{"compound": "rubidium graphite (RbC8)", "space_group": "#191", "system": "(10-10) surface plane, t_film = 17.2 Å", "method": "DFT-PBE", "work function [eV]": 2.82}
{"compound": "Bi3Sb3Se2STe6", "space_group": "Cm", "method": "DFT (LDA)", "energy of mixing from BiSbSeTe2 and BiSbSTe2 in the R3m structure [meV/atom]": 3.197}
{"compound": "(11-20)-oriented Al2NP surface", "space_group": "#156", "system": "t_film = 8.7 Å", "method": "DFT-HSE06", "electron affinity [eV]": 3.59}
{"compound": "(001)-oriented rock-salt lithium bromide surface", "system": "t_film = 16.2 Å", "method": "DFT-PBEsol", "ionization potential [eV]": 6.57}
{"compound": "SnSi2Ge3", "space_group": "Pmn21", "system": "(100) surface, 8.2 Å film, hydrogen-capped", "method": "HSE06@PBE", "electron affinity [eV]": 3.12}
{"compound": "fcc copper", "method": "WC", "density of states within about 0.4 eV of the Fermi level [states/eV per atom]": 0.339}
{"compound": "Li6VCl8 Suzuki phase", "lab value": "a = 10.294 Å (295 K, powder X-ray diffraction), density 2.28 g/cm³ (powder)", "method": "DFT-r2SCAN", "lattice constant a [Å]": 10.21, "density [g/cm³]": 2.347, "mean distance to the nearest neighbour [Å]": 2.519, "mean distance from Cl to its 5 nearest neighbours [Å]": 2.543}
{"compound": "Mg2SnSiN4", "space_group": "#82", "method": "DFT-PBE", "hole mass (harmonic mean over directions) [m_e]": 1.087, "shear modulus (Hill average) [GPa]": 77.57, "Young's modulus (Hill average) [GPa]": 197.4, "elastic constant C11 [GPa]": 218.5, "elastic constant C12 [GPa]": 95.91}
{"compound": "Ge2Sb4Se3Te5", "system": "neutral Te vacancy (site 1 of 5) in a sheet, 28-atom cell, from the pure elements", "method": "DFT-PBEsol", "formation energy [eV]": 1.48}
{"compound": "Zr2N", "space_group": "P42/mnm", "system": "(100) surface, 10.7 Å film", "method": "DFT-PBEsol", "density of states within about 0.2 eV of the Fermi level [states/eV per atom]": 0.898}
{"compound": "BaSrTa2O6", "space_group": "#123", "system": "V(Ta)^× defect, 30-atom supercell, referenced to the pure elements", "method": "SevenNet-l3i5 (machine-learned potential)", "formation energy [eV]": 0.06}
{"compound": "NaBiF4", "space_group": "R-3m", "system": "(11-20) surface, 4.0 Å film", "method": "PET-OMAD-S (machine-learned potential)", "surface energy [J/m²]": 0.25}
{"compound": "Ga2SeS", "space_group": "#160", "system": "2D form, 1-layer-thick film", "method": "PBE+D3(BJ)", "remark": "doubtful", "ionization potential [eV]": 5.93}
{"compound": "Ba2NbSnO6", "space_group": "#123", "method": "DFT-PBEsol", "calculated band gap [eV]": 0.00}
{"compound": "(11-20)-oriented α-sodium ferrite surface", "space_group": "#166", "system": "t_film = 6.1 Å", "method": "DFT-r2SCAN", "remark": "not the ground state", "largest spin moment on one atom [μB]": 2.442}
{"compound": "Li4NCl", "space_group": "R-3m", "system": "(11-20) surface, 3.6 Å film", "method": "DFT-PBEsol", "ionization potential [eV]": 2.79}
{"compound": "(100)-oriented WMoSi4 surface", "space_group": "#12", "system": "t_film = 11.7 Å", "method": "DFT-PBEsol", "surface energy [J/m²]": 2.73}
{"compound": "GeSi5", "space_group": "#12", "method": "DFT-PBEsol", "lattice constant a [Å]": 14.36, "lattice constant b [Å]": 3.852, "lattice constant c [Å]": 9.216}
{"compound": "Al2InGaSe4", "space_group": "#23", "method": "DFT-PBEsol", "density of states within about 0.4 eV of the Fermi level [states/eV per atom]": 0.074}
{"compound": "LiCo3Fe3Si2Ge2", "space_group": "#160", "method": "PET-OMat-S (machine-learned potential)", "volume [Å³ per atom]": 12.1}
{"compound": "ScInN2", "system": "film, in (11-20) orientation,, thickness: approx. 7 Å", "method": "HSEsol", "calculated smallest direct gap [eV]": 2.391}
{"compound": "TiMoS2Te2", "space_group": "P-6m2", "system": "N substituting for S, 1 in 8", "method": "DFT (LDA)", "remark": "doubtful: it includes the strain energy of another functional's geometry", "substitution energy [eV]": 1.41}
{"compound": "(110)-oriented ZrHfN2 surface", "space_group": "#123", "system": "t_film = 4.5 Å", "method": "PET-OMat-S (machine-learned potential)", "surface energy [J/m²]": 1.22}
{"compound": "iron pyrite (FeS2)", "system": "(001) surface plane, t_film = 5.3 Å", "method": "DFT (LDA)", "remark": "doubtful", "surface energy [J/m²]": 1.55}